{"compound": "Cu2InAlSe4", "space_group": "I-4", "system": "(001) in-plane biaxial strain of +0.75%", "method": "DFT-r2SCAN", "average volume per atom [Å^3/atom]": 23.2}
{"compound": "Ti3Pt3Ge2Si", "space_group": "I-4m2", "method": "DFT-PBEsol", "average volume per atom [Å^3/atom]": 17.1}
{"compound": "Hf3TiN4", "space_group": "Cmmm", "method": "HISS", "average volume per atom [Å^3/atom]": 11.0}
{"compound": "Fr2NaTl3Cl6", "space_group": "Amm2", "method": "r²SCAN+rVV10", "average volume per atom [Å^3/atom]": 35.8}
{"compound": "CdZnTe2", "space_group": "Pmc21", "method": "DFT-r2SCAN", "average volume per atom [Å^3/atom]": 31.8}
{"compound": "Gd3ScO", "space_group": "Pm-3m", "system": "(001) in-plane biaxial strain of -2.4%", "method": "MACE-MPA-0 (machine-learned potential)", "remark": "not the ground state", "average volume per atom [Å^3/atom]": 23.2}
{"compound": "Mg2Y2ZnAu3", "space_group": "I4mm", "method": "DFT-r2SCAN", "average volume per atom [Å^3/atom]": 20.3}
{"compound": "ScIn2AlO6", "space_group": "C2/m", "method": "r²SCAN+D3(BJ)-ATM", "average volume per atom [Å^3/atom]": 11.0}
{"compound": "CoNi3", "space_group": "R-3m", "method": "DFT-r2SCAN", "average volume per atom [Å^3/atom]": 10.6}
{"compound": "TiAl3", "space_group": "Pm-3m", "system": "P = 12 GPa", "method": "HISS", "average volume per atom [Å^3/atom]": 14.1}
{"compound": "CdCu", "space_group": "P4/mmm", "method": "PET-OMAD-S (machine-learned potential)", "average volume per atom [Å^3/atom]": 15.3}
{"compound": "FeGa2", "space_group": "Pmmm", "method": "DFT-HSE06", "average volume per atom [Å^3/atom]": 16.5}
{"compound": "AlSn2GeC3N", "space_group": "Pm", "method": "DFT-HSE06", "average volume per atom [Å^3/atom]": 13.5}
{"compound": "C3S2", "space_group": "Cmce", "system": "at 2 GPa", "method": "DFT (LDA)", "average volume per atom [Å^3/atom]": 16.0}
{"compound": "Cs2MgPbS4", "space_group": "I-42m", "method": "optB86b-vdW", "average volume per atom [Å^3/atom]": 29.8}
{"compound": "Zn2SiO4", "space_group": "I-42d", "system": "at 6 GPa", "method": "DFT-PBEsol", "average volume per atom [Å^3/atom]": 10.9, "observed": "Zn2SiO4 (R-3) at ambient pressure: volume 12.52 Å³/atom (diffraction)"}